Simulation summary

tetragonal Nb5W3 (space group P4/mmm) by PBEsol → bulk elastic modulus 228 GPa
AlB2-type B2Sc by PET-OMAD-S (machine-learned potential) → G_Hill 181.2 GPa, E_VRH 405.7 GPa, C11 472.1 GPa, C12 53.68 GPa, C13 60.24 GPa, C33 328.6 GPa; vs measured: Young's modulus = 480 GPa (experiment quoted from Levchenko et al.)